BLYP run on cinnabar mercury telluride finished: cell volume per atom = 36 Å³ per atom; vs measured: HgTe (F-43m): volume 33.50 Å³/atom (diffraction)
GGA-PBE run on rhombohedral potassium copper arsenide KCu4As2 [R-3m, No. 166], +1.5% biaxial strain in the (0001) plane finished: cell volume per atom = 19 Å³ per atom
rev-vdW-DF2 run on trigonal C5Ge3Si4Sn4 [P3m1, No. 156] finished: cell volume per atom = 17 Å³ per atom
PBE+D3(BJ) run on tetragonal cadmium indium selenide [I-4m2, No. 119] finished: formation energy from the elements = -0.4 eV/atom
GGA-PBE run on monoclinic molybdenum manganese nitride Mo3MnN4 [P2/m, No. 10] finished: cell volume per atom = 10 Å³ per atom
GGA-PBEsol run on orthorhombic calcium scandium niobium oxide Ca2ScNbO6 [Pmm2, No. 25] finished: formation energy from the elements = -3.1 eV/atom
PBE+D3(BJ) run on alpha-Bi2SeO5 [Aem2], +0.8% biaxial strain in the (001) plane finished: longest center-to-vertex distance in the Se coordination polyhedron = 1.749 Å, strain along the (001) plane normal = -0.426 %
SevenNet-0 (machine-learned potential) run on hexagonal AgClInP [P-6m2, No. 187] finished: lowest zone-centre optic mode frequency (negative when imaginary) = -46.10 cm^-1